Compound	Space group	Case	Theory	Remark	Result	measured
Al6Ga3Sb5As4	Imm2	-	r2SCAN+rVV10	-	net magnetic moment 0.0 μB/atom	-
TiMg2S4	Imma	-	rev-vdW-DF2	-	formation energy -1.4 eV/atom	-
K3TaNb2B6O18	P-1	(0001) slab	DFT-r2SCAN	-	ionization energy 4.9 eV	-
AlRh4Mg3	Im-3m	pair: Al Mg	a learned potential, in random cells that it relaxed and DFT didn't	-	ordering energy by a learned potential, in cells that it relaxed and DFT didn't -4 meV per atom	-
GaLaGeO5	C2/c	-	DFT-HSE06	-	calculated band gap 5.1 eV	-
strontium plumbate	R-3	-	DFT-HSE06	-	formation energy -1.7 eV/atom	SrPbO3 (Pnma): formation enthalpy = -949.4 kJ/mol (powder, 298.15 K, isoperibol solution calorimetry in 6M HCl)
ReW5C6	P-62m	-	DFT-r2SCAN	-	volume 10 Å³/atom	-
Co2FeSi6	Cmcm	-	DFT-r2SCAN	-	net magnetic moment 0.0 μB/atom	-
ZrTe2S	P21/m	(201) slab	r2SCAN+D4	-	surface energy 0.2 J/m2	-
PtNiS2Br2	P-3m1	temperature: 300	Boltzmann equation in the hybrid HSE06+D3	-	mean width of the phonons, as a share of their frequency, at 300 K by the Boltzmann equation in HSE06 0.63 %; share of the lattice thermal conductivity that is tunnelling between modes at 300 K by the Boltzmann equation in HSE06 0.28 %	-
LiGaNbN3	P21	-	DFT-r2SCAN	-	net magnetic moment 0.0 μB/atom	-
VCuRb2O4	Pmn21	-	DFT-HSE06	-	highest vibration at Γ, without the longitudinal shift, in HSE06 921 cm⁻¹; strength of the strongest infrared line in HSE06 924 km/mol per formula unit; strength per volume of all the infrared lines in HSE06 18.78 km/mol per Å³; share of the strongest infrared line in the strength of all, in HSE06 26 %; frequency of the strongest infrared line in HSE06 870 cm⁻¹	-
Hg2PoSe	Pmmn	(021) slab	r2SCAN+rVV10	perhaps lowered by a distortion	surface energy 0.1 J/m2	-
TaTiO3N	P21	-	r2SCANh	without LO-TO splitting	highest zone-center phonon frequency 939 cm-1	-
MnP-type nickel germanide	-	-	DFT-r2SCAN	-	spin polarisation of the current, negative for the minority spin 0.00 %; lowest plasma frequency of any direction 4.77 eV; highest plasma frequency of any direction 5.48 eV; resistivity times mean free path 13.5 10⁻¹⁶ Ω m²; resistivity times mean free path, along the best axis 11.9 10⁻¹⁶ Ω m²; resistivity times mean free path, along the worst axis 16.6 10⁻¹⁶ Ω m²	-
FeMn2CsO6	C2/m	temperature: 300	r2SCAN+U	without scattering by spins	lattice thermal conductivity in its best direction at 300 K by the Boltzmann equation in r2SCAN+U 14.43 W/(m K); mean lattice thermal conductivity with one isotope of each element at 300 K by the Boltzmann equation in r2SCAN+U 9.99 W/(m K); lattice thermal conductivity along a at 300 K by the Boltzmann equation in r2SCAN+U 13.76 W/(m K); lattice thermal conductivity along b at 300 K by the Boltzmann equation in r2SCAN+U 14.43 W/(m K); lattice thermal conductivity along c at 300 K by the Boltzmann equation in r2SCAN+U 2.40 W/(m K)	-